| Compound | Space group | System | Theory | Remark | Result | measured |
|---|---|---|---|---|---|---|
| ordered Sn1.5GeSi0.5N4 | R3m, rhombohedral | under uniaxial strain of +1% in the [1-100] direction, other dimensions fixed | HSE06 | - | CBM effective mass 0.23 m₀ | - |
| C2As2F12N2Te4 | P2_1/c, monoclinic | under 4 GPa pressure | LDA | doubtful | hole eff. mass (directional harmonic avg.) 1.909 m₀ | - |
| Ti3CrSe8 | P-3m1, trigonal | - | r2SCAN+rVV10 | - | net magnetic moment μ 0.23 μB per atom | - |
| PtCuGaAl | F-43m | - | vdW-DF2 | - | N(E) within ~0.2 eV of E_F 0.241 states/eV per atom; average Fermi velocity 10.80 10⁵ m/s | - |
| lithium metasilicate | Cmc2_1, orthorhombic | +3.6% [010] uniaxial strain | PBEsol | without LO-TO splitting | highest phonon wavenumber at q = 0 (without LO–TO splitting) 1002 cm^-1 | - |
| Lu2SbO2 | I4/mmm | - | MACE-MPA-0 (machine-learned potential) | - | bulk modulus K 95 GPa | - |
| ordered ZnSe0.75S0.25 | P-43m, cubic | - | LDA | - | computed energy band gap 1.25 eV | - |
| C26H18N4Ni | Cmc2_1, orthorhombic | under 2 GPa pressure | r2SCAN+rVV10 | - | unit cell dimension a 20.02 Å; cell parameter along the b axis 12.49 Å; lattice constant c 6.438 Å; volumetric mass density 1.837 g cm⁻³; average nearest-neighbor distance 1.169 Å; shortest center-to-vertex distance in the N coordination polyhedron 1.321 Å | C26H18N4Ni (Cmc21): a = 20.428, b = 12.905, c = 6.973 Å (150 K, diffraction, on the paper's own axes) |
| SrCr7O12 | Im-3, cubic | - | MACE-MPA-0 (machine-learned potential) | - | polycrystalline longitudinal sound velocity 7.173 km/s; S-wave velocity of the polycrystalline material 3.483 km/s; Θ_D (elastic) 532.2 K | - |
| Mn3FeNi12 | Im-3m, cubic | - | N12 | - | N(E) within ~0.4 eV of E_F 1.022 states/eV per atom; spin polarization near E_F 1.58 %; maximum local spin moment 3.136 Bohr magnetons | - |
| Ti6PtIn | Pm-3, cubic | under 1.5 GPa pressure | r²SCAN | - | unit cell dimension a 5.103 Å; volumetric mass density 7.462 g cm⁻³; average nearest-neighbor distance 2.549 Å | - |
| TiWCSi | R3m | +2.4% biaxial strain in the (0001) plane | r²SCAN | - | (0001) out-of-plane strain -2.655 % | - |
| SnPbSi4CGe5 | R3, rhombohedral | - | PBEsol | - | N(E) within ~0.4 eV of E_F 0.221 states/eV per atom | - |
| Cu2GeS3 | Cm | Cm order | LDA | - | atomic volume 17.7 A^3/atom | - |
| PtNi2Si4 | R-3m, rhombohedral | - | r²SCAN | - | bulk modulus K 180 GPa | - |
| NiAuPd3In | P-6m2, hexagonal | - | PET-OMat-S (machine-learned potential) | without LO-TO splitting | highest phonon wavenumber at q = 0 (without LO–TO splitting) 207 cm^-1 | - |